According to SCAN, ordered Al0.125Ga0.875As0.5Sb0.5 in #6 (remark: doubtful: it includes the strain energy of another functional's geometry) has an enthalpy of mixing ΔH_mix from the R3m end members Ga2AsSb and Al2AsSb of -5.074 meV per atom. According to PBE, La substituting for Zr in BaSrHfZrO6 in P4/mmm (1 in 4) (remark: doubtful: it includes the strain energy of another functional's geometry) has an energy of substitution of 4.84 eV. At the HSE06@PBE level, ordered In0.5Ga0.5N(100) in #31 (6.8 Å thick layer) shows a calculated smallest direct gap of 1.823 eV. As measured, In0.5Ga0.5N (alloy, wurtzite, P63mc) has a band gap of 1.75 eV (film, 295 K, optical absorption). According to rev-vdW-DF2, ordered Zr0.25Ti0.75 in #194 (remark: doubtful: it includes the strain energy of another functional's geometry) has a formation energy from the elements of 0.03 eV/atom. At the PBE level, InO2S2Ta(100) in #65 (6.8 Å thick layer) shows an electron affinity (EA) of 6.44 eV. According to PBE, P substituting for Te in PtTe in R-3m (under +1% of biaxial strain in the (0001) plane, 12.5% P) has a density of states N(E) averaged over approximately EF ± 0.4 eV of 0.459 states/eV per atom. According to PBEsol, ordered Mg0.25Cd0.25Zn0.5O(11-20) in #156 (8.3 Å thick layer) has an ionization potential (IP) of 5.86 eV. At the PBE+U level, MgZnAl4O8 in F-43m shows a calculated width of the largest electronic gap close to EF of 4.440 eV and a calculated E_gap (HOMO-LUMO) of 4.440 eV.